Computed values

[EAM (force field)] A15 Ti3Pd: volume = 17.6 Å3/atom
[r²SCAN] Nb4Au (I4/m): volume = 17.9 Å3/atom
[r2SCAN+rVV10] InGa3As3N (#6): volume = 20.5 Å3/atom
[LDA] rock-salt TiC: volume = 9.7 Å3/atom [measured: volume = 10.13 Å³/atom (diffraction)]
[r²SCAN] Ti2V (#63): volume = 15.8 Å3/atom
[r²SCAN] TaIrRhZn (#44): volume = 14.7 Å3/atom
[PBEsol] CsRbHOCl (#1), +0.75% biaxial strain parallel to (001): volume = 26.5 Å3/atom
[PBEsol] SrGaB2O6 (#148), -1% biaxial strain parallel to (0001): volume = 11.2 Å3/atom
[PET-OMat-S (machine-learned potential)] Cd3HgSe4 (R3m): volume = 30.1 Å3/atom
[OFR2] NbW2C2 (#166): volume = 11.9 Å3/atom
[PET-OMAD-S (machine-learned potential)] TiNiCuAl (#216), 4 GPa: volume = 12.4 Å3/atom
[HSE12s] ZrZn (#62): volume = 19.0 Å3/atom [measured: ZrZn (Pm-3m): volume = 18.56 Å³/atom (diffraction)]
[PET-MAD-S 1.6 (machine-learned potential)] Ge3Si5C8 (P3m1): volume = 10.9 Å3/atom
[PBEsol] Mg3AlB8 (#191): volume = 9.2 Å3/atom
[LDA] alpha-W2C (#164): volume = 12.2 Å3/atom
[HSE06+D3] N3Cl (#36): volume = 18.5 Å3/atom
[HSE06] BaVN3 (Cmcm): volume = 15.4 Å3/atom
[LDA] AlVO4 (P2/c): volume = 8.9 Å3/atom
[WC] ZnSe (#8): volume = 23.0 Å3/atom [measured: ZnSe (F-43m): volume = 22.76 Å³/atom (diffraction)]
[PET-MAD-S 1.6 (machine-learned potential)] ScTaMo4 (#216): volume = 17.3 Å3/atom
[HSE06] wurtzite BeTe, +1.5% biaxial strain parallel to (11-20): volume = 22.8 Å3/atom
[LDA] Sr2H4SeS3 (Cm), -1% uniaxial strain along [001]: volume = 20.3 Å3/atom
[SOGGA] Ga3Al2P4Bi (#160): volume = 21.9 Å3/atom
[r²SCAN] AlGaTe3 (#9), -2% biaxial strain parallel to (100): volume = 31.5 Å3/atom